Computed values

Crystal & Symmetry & Theory & Result & observed \\
\hline
Ti2Si3C5 & P3m1 & DFT-PBE & unit-cell parameter a 3.181 angstrom; c-axis lattice parameter 13.19 angstrom; crystal density 3.450 g cm⁻³; ⟨dNN⟩ 1.932 angstrom; shortest bond length from C to its first coordination sphere 1.869 angstrom; first-shell C bond distance (max.) 2.101 angstrom & - \\
rock-salt ThC & Fm-3m & DFT (r2SCAN) & C44 85.41 GPa; νH 0.264; aggregate compressional wave velocity VP 4.792 km s⁻¹; polycrystalline transverse sound velocity 2.713 km s⁻¹; θD^el 335.0 K & Debye temperature = 262 K (calorimetric, heat capacity) \\